B20 iron germanide (P2_13, no. 198) by revPBE -> enthalpy of formation -0.05 eV/atom
titanium silicon carbide MAX phase by PBE0 -> lattice parameter a 3.047 Å, cell parameter along the c axis 17.575 Å; vs experiment: a = 3.065, c = 17.635 Å (diffraction)
double perovskite cesium sodium iron chloride (Fm-3m, no. 225) by RPBE -> enthalpy of formation -1.48 eV/atom
Na2ZnGe2S6 (Cc) by r2SCAN-L -> lattice parameter a 7.273 Å, lattice parameter b 12.362 Å, cell parameter along the c axis 11.507 Å, β 100.41 °